formula, space group, system, functional, remark, result, expt.
Ca9As2Se6, P-31m, -, r²SCAN, -, mass density 3.39 g/cm^3; decomposition energy ΔE_d (compound minus competing phases) 59 meV/atom; cohesive energy (E_coh) 4.32 eV/atom, -
Ag2Nb13S24, P3m1, -, r²SCAN, -, elastic shear modulus 25 GPa; tensile modulus 65 GPa, -
KPSn, R3m, -, HSE06+D3, -, E_form -0.43 eV/atom, -
CsGaO6RhRu, C222_1, -, r2SCAN+rVV10, -, elastic shear modulus 20 GPa; tensile modulus 55 GPa, -
Be4TiN4, P2/c, -, r²SCAN, -, mass density 3.28 g/cm^3; decomposition energy ΔE_d (compound minus competing phases) 146 meV/atom; cohesive energy (E_coh) 5.54 eV/atom, -
CsCuHfSe3, Cmcm, -, an optimally tuned hybrid with spin-orbit coupling, -, calculated energy band gap 1.49 eV, "band gap 1.2 eV (powder, diffuse reflectance)"
B4Ni4Zn (001), Immm, -, RPBE, -, E_ad of H using RPBE 0.05 eV; E_ad of S using RPBE -1.41 eV; hydrogen adsorption energy minus sulfur adsorption energy calculated with the RPBE functional 1.46 eV, -
Na2HfNbSi2O8(PO4), Cc, -, r²SCAN, -, elastic shear modulus 55 GPa; tensile modulus 139 GPa, -
W4Ir4In3Ga, P-43m, (110) surface, GGA-PBEsol, -, work function Φ 4.06 eV, -
ZnUO4, R-3m, -, GGA-PBEsol, -, E_form -2.42 eV/atom, -
F2Mg5O4, P-3m1, -, HSE, -, calculated energy band gap 6.67 eV, -
NO2SmZr, Pmn2_1, -, HSE, 4f levels left out, calculated energy band gap 3.76 eV, -